Within DFT (r2SCAN), CeBC [P212121] is found to have a magnetic moment of 0.00 μB/atom.
PaOCl [C2/m, no. 12] was studied in r2SCAN+rVV10, where its magnetic moment equals 0.00 μB/atom.
Hf2Pu2O5S2 [I4/mmm, no. 139] was studied in DFT (r2SCAN), where its magnetic moment equals 0.91 μB/atom.
Within DFT (r2SCAN), V2GdLaO8 [I-4m2, no. 119] is found to have a magnetic moment of 0.58 μB/atom.
K2CaMnBr6 [R-3] was studied in r2SCAN+U+rVV10, where its magnetic moment equals 0.00 μB/atom.
Experimentally, Co0.75Mn0.25 (alloy, Fm-3m) has a saturation moment per atom of 0.5 μB (magnetisation). MnCo3 [Fm-3m] was studied in DFT (r2SCAN), where its magnetic moment equals 2.27 μB/atom.
ZnNiZr2 [P4/mmm, no. 123] was studied in DFT (r2SCAN), where its magnetic moment equals 0.00 μB/atom.
Within DFT (r2SCAN), YSc5Pd4 [P4/mmm] is found to have a magnetic moment of 0.00 μB/atom.
Within DFT (r2SCAN), Ga2Sr4Ba [Cmmm, no. 65] is found to have a magnetic moment of 0.00 μB/atom.
Within DFT (r2SCAN), OsPaCsO6 [Imma, no. 74] is found to have a magnetic moment of 0.00 μB/atom.
La3AuGe3 [Imm2] was studied in DFT (r2SCAN), where its magnetic moment equals 0.00 μB/atom.
UCu2Ba2Se5 [C2/m, no. 12] was studied in r2SCAN+rVV10, where its magnetic moment equals 0.20 μB/atom.